First-principles data

Within PBE+U, Rb2Mn8O17 (C2/m, #12) is found to have a volume of 13.2 Å³/atom. ordered In0.5Ga0.5Te (Pm, #6) was studied in PBE+D3(BJ), where its volume equals 32.4 Å³/atom. BaNi2GeSn (I4mm, #107) (+3% axial strain in the [110] direction) was studied in DFT (PBE), where its volume equals 22.4 Å³/atom. HfPtS2Se2 (Imm2) was studied in DFT (PBEsol), where its volume equals 21.3 Å³/atom. Within PET-OMAD-S+D3(BJ) (machine-learned potential), ZrGe2N4 (R3m) (-1.5% uniaxial strain along [0001]) is found to have a volume of 11.0 Å³/atom. Lu4ScGaAl2O12 (R3) (+1.2% uniaxial strain along [1-100]) was studied in SevenNet-0 (machine-learned potential), where its volume equals 11.7 Å³/atom. Within DFT (PBEsol), ordered Hf0.5Ti0.5B (Pmc21, #26) (+2% axial strain in the [100] direction) is found to have a volume of 11.7 Å³/atom. Within MACE-MPA-0 (machine-learned potential), LaCrTeO6 (P-31c, #163) (+1.5% axial strain in the [11-20] direction) is found to have a volume of 13.8 Å³/atom. Within r2SCAN meta-GGA, barium hydride chloride (P63/mmc, #194) is found to have a volume of 23.5 Å³/atom. Measurements on BaHCl (P4/nmm) find a volume of 23.32 Å³/atom (diffraction). Within DFT (PBEsol), GeSi2O6 (C222, #21) is found to have a volume of 14.7 Å³/atom. Ag2PbO2 (C2/c) was studied in SevenNet-0 (machine-learned potential), where its volume equals 19.0 Å³/atom. Experiment gives it a volume of 17.30 Å³/atom (diffraction). Within PBE+D3, Te3O4 (Pmmm, #47) is found to have a volume of 22.8 Å³/atom. Within DFT-LDA, SnSiGe2 (P-4m2) (-3% uniaxial strain along [100]) is found to have a volume of 23.7 Å³/atom. Within DFT (PBE), KCuBrI (R3m, #160) (P = 1.5 GPa) is found to have a volume of 29.4 Å³/atom. Y2InAs3 (P-6m2, #187) was studied in DFT (PBEsol), where its volume equals 23.9 Å³/atom. Within DFT (PBEsol), Ta2Mo4Co7 (R3m, #160) is found to have a volume of 12.6 Å³/atom.